DFT results

formula & symmetry & case & method & remark & result & measured \\
\hline
Hf5Ti11O32 & I-4m2 & - & r²SCAN+rVV10 & - & density 5.51 g/cm³; energy above competing phases 43 meV/atom; cohesive energy 7.21 eV/atom & - \\
perovskite O₃SnSr & Pnma & (101) facet & r²SCAN & - & surface energy 1.33 J/m2 & - \\
NaO₄SiY & Pnma & - & HSE & - & volume 13.1 Å³/atom & NaO4SiY (Pna21): volume 13.04 Å³/atom (diffraction) \\
FeN₂Ti & R3m & - & r²SCAN & - & density 5.75 g/cm³; energy above competing phases 67 meV/atom; cohesive energy 5.73 eV/atom; states at Fermi level 0.31 per eV per atom & - \\
Ge₂NbZr₂ & P4/mbm & (221) facet & r²SCAN & - & work function 4.00 eV & - \\
N₃ScZr₂ & P6₃mc & (101̄2) facet & r²SCAN & - & surface energy 2.14 J/m2 & - \\
NaBi3O8 & Cmmm & (011) surface & r²SCAN+rVV10 & - & work function 4.92 eV & - \\
LuAgS2 & R-3m & (0001) surface & r²SCAN & - & ionization potential 4.80 eV & - \\
CN₄Zr₅ & P6₃/mmc & isolated Cu solute atom & r²SCAN & - & heat of solution of Cu 1.84 eV; heat of solution of Cu at saturation 1.84 eV; change of volume by one atom of Cu -1.6 Å³; excess of the heat at saturation over that from the element 0.00 eV & - \\
RuSn₄Te₂ & P3̄m1 & - & r²SCAN & - & bulk modulus 24 GPa & - \\
Hf₂Ir₂Rh₅Sb₇Ta₄ & P1 & (310) facet & r²SCAN & may be polar & surface energy 1.79 J/m2 & - \\
Hf₂O₇Sr₃ & Cmc2₁ & neutral oxygen monovacancy & r²SCAN & - & change of the net moment by a vacancy 0.00 μB & - \\
LaYbYHfSe6 & R3 & - & r²SCAN & - & bulk modulus 61 GPa & - \\
BeCdS₂ & Pna2₁ & carriers: holes & HSE & - & hole mass in HSE06, in the lightest direction 0.65 mₑ; hole mass in HSE06, in the heaviest direction 1.68 mₑ; assured density-of-states mass of the holes in HSE06 1.06 mₑ; complexity factor of the holes in HSE06 1.1; assured complexity factor of the holes in HSE06 1.1; least vertical distance from the holes' band to the next, near its edge, in HSE06 0.03 eV & - \\
Hf₅Pd₁₆ScSi₇ & I4mm & - & r²SCAN & - & shear modulus 74 GPa; Young's modulus 197 GPa & - \\
Hf₂InRh₂ & P4/mbm & (110) facet & r²SCAN & - & adsorption energy of whole CH4 in r2SCAN -0.21 eV & - \\
wurtz-stannite Cu₂HgSe₄Si & - & - & r²SCAN & - & density 6.19 g/cm³; energy above competing phases -3 meV/atom; cohesive energy 3.23 eV/atom & density 6.248 g/cm³ (wurtz-stannite, 300 K, X-ray) \\
Co₃CsO₆ & P6₃/mcm & (0001) facet & r²SCAN & - & surface energy 0.38 J/m2 & - \\
Al₇InMn₃PbTe₁₆ & P1 & - & HSE & - & calculated band gap 1.72 eV & - \\
rock-salt SbTm & - & interstitial hydrogen & r²SCAN+rVV10 & 4f moments left out & binding energy of one added H atom -0.99 eV; volume that one added H atom takes up -1.3 Å³; change of the cell's net moment with one H atom added 0.00 μB & - \\
Ca7Mg2Sb2Te6 & P-3m1 & neutral Te vacancy, Te-rich & r²SCAN+rVV10 & - & formation energy 4.76 eV & - \\
Li2SrSiO4 & I-42m & (112) surface & r²SCAN & - & surface energy 1.18 J/m2 & - \\
AlCSc₂ & P6₃/mmc & - & GGA-PBEsol & - & magnetic moment 0.00 μB/atom & - \\
Li2SnBr6 & P42/mnm & - & r²SCAN & - & volume 27.4 Å³/atom & - \\
BaS₄W & P2₁/c & - & HSE & - & calculated band gap 2.62 eV & - \\
Sr3N2H4 & C2/m & - & r²SCAN & - & magnetic moment 0.00 μB/atom & - \\
In₇Pd₆Rh₂Zn & Fd3̄m & - & r²SCAN+rVV10 & - & formation energy -0.55 eV/atom & - \\
Hf₇N₁₄Zn₆ & P3 & - & r²SCAN & - & calculated band gap 0.00 eV & - \\
Ca₃NaS₃Si & Pban & - & r²SCAN & - & density 2.41 g/cm³; energy above competing phases 38 meV/atom; cohesive energy 4.43 eV/atom & - \\
AgMoS₄Ta & Cmcm & - & r²SCAN & - & formation energy -0.93 eV/atom & - \\
AsPd₄S₇ & P1 & - & r²SCAN & - & bulk modulus 55 GPa & - \\
Ge4Se3S & Pm & - & r²SCAN+rVV10 & - & formation energy -0.23 eV/atom & - \\